Simulation summary

optB86b-vdW predicts that Rb2Zn3(SeO3)4 in P2_1/c has a lattice constant a of 14.263 Å, a lattice constant b of 6.968 Å, a lattice constant c of 14.623 Å and a cell angle β of 93.71 degrees. RPBE gives Ti3O5(OH)2 in C2/m a lattice constant a of 17.075 Å, a lattice constant b of 3.786 Å, a lattice constant c of 9.694 Å and a cell angle β of 99.31 degrees. r²SCAN gives BaCuSF in P4/nmm a lattice constant a of 4.090 Å and a lattice constant c of 9.067 Å. Experiment gives BaCuSF (P4/nmm) a = 4.123, c = 9.033 Å. RPBE predicts that D022 VNi3 in I4/mmm has a lattice constant a of 3.560 Å and a lattice constant c of 7.272 Å. Experimentally, it has a = 3.55 Å (TiAl3 type (DO22)). SCAN gives fluorite ZrO2 a lattice constant a of 5.087 Å. When it is measured, a = 5.07 Å (fluorite). rev-vdW-DF2 gives α-TeO2 in P41212 a lattice constant a of 4.849 Å and a lattice constant c of 7.534 Å. As measured, it has a = 4.81, c = 7.613 Å (paratellurite, tetragonal). vdW-DF2 gives CaZn2P2 in P-3m1 a lattice constant a of 4.135 Å and a lattice constant c of 7.016 Å. In the lab, it shows a = 4.038, c = 6.836 Å (CaAl2Si2 type, X-ray diffraction). r2SCAN+D4 predicts that Y2Mo4O15 in P2_1/c has a lattice constant a of 6.778 Å, a lattice constant b of 9.592 Å, a lattice constant c of 10.523 Å and a cell angle β of 105.48 degrees. As measured, it has a = 6.811, b = 9.583, c = 10.512 Å (monoclinic, single crystal, 293 K, single-crystal X-ray diffraction, on the paper's own axes).